First-principles data

Sr3Pb5O8 (I4mm) by GGA-PBEsol -> CBM effective mass 1.21 m_0
ordered CdSe0.2Te0.8 (I-4), sheared by +4.5% between the [110] and [001] axes by LDA -> CBM effective mass 0.04 m_0
O1-NiO2 (P-3m1), -1.5% uniaxial strain along [0001] by rVV10 (remark: doubtful: it relaxed to a cell whose proportions differ from the given one's by over 8%) -> CBM effective mass 0.72 m_0
SrMgSn2O6 (R3), same cell size and shape as MgCdSn2O6 by HSE -> CBM effective mass 0.33 m_0
RbAgPtF6 (P312) by r²SCAN (remark: doubtful) -> CBM effective mass 5.28 m_0
WMoSSe3 (Pm), +0.8% strain applied along the [010] axis by GFN1-xTB (tight binding) (remark: doubtful: it relaxed to a cell whose proportions differ from the given one's by over 8%) -> CBM effective mass 0.87 m_0
Zn2HgS2Te (Cm) by WC -> CBM effective mass 0.09 m_0
YLuH2O2S2 (Pm), biaxially strained by +2.4% in the (001) plane by GGA-PBEsol -> CBM effective mass 1.51 m_0
alpha-oxygen (C2/m), pressurized to 3 GPa by mBJ -> CBM effective mass 2.22 m_0
C26H12F6P2S4 (P-1) by r2SCAN+D3(BJ) (remark: doubtful) -> CBM effective mass 3.71 m_0
ordered AlAs0.75Sb0.25 (R3m) by r²SCAN -> CBM effective mass 0.32 m_0
In4Ga2Te3Se3 (P3m1) by mBEEF -> CBM effective mass 0.14 m_0
InAl2P3 (C2/m), pressurized to 1 GPa by LDA (remark: doubtful) -> CBM effective mass 0.23 m_0
RbKCdO2 (I4mm), +1.5% biaxial strain in the (001) plane by revTPSS -> CBM effective mass 0.68 m_0
SnGeSi4N8 (I-4) by r²SCAN -> CBM effective mass 0.43 m_0
PbHgSe2 (P3m1) by LDA -> CBM effective mass 0.11 m_0
NaHg2GaS4 (I-42m), biaxially strained by +2.25% in the (001) plane by SOGGA -> CBM effective mass 0.11 m_0
ZnTe (P6422), -3.6% biaxial strain in the (11-20) plane, other dimensions held by GGA-PBEsol -> CBM effective mass 0.07 m_0; vs experiment: unstrained ZnTe (F-43m): electron mass = 0.13 m_e
C16H8S3 (P2_12_12_1) by rVV10 (remark: doubtful: the cell isn't fully relaxed) -> CBM effective mass 3.46 m_0
Sr4PbTe5 (I4/mmm) by LDA -> CBM effective mass 0.16 m_0
Sc2GaF9 (P-3m1) by BEEF-vdW (remark: doubtful) -> CBM effective mass 4.54 m_0
MgPb3Se2Te2 (R3m), -2% biaxial strain in the (10-10) plane by r²SCAN -> CBM effective mass 0.23 m_0
Al6N5As (R3), +1% biaxial strain in the (0001) plane, other dimensions held by HSE -> CBM effective mass 0.25 m_0
pyrophyllite dehydroxylate (Al2Si4O11) by HSE06+D3 -> CBM effective mass 0.51 m_0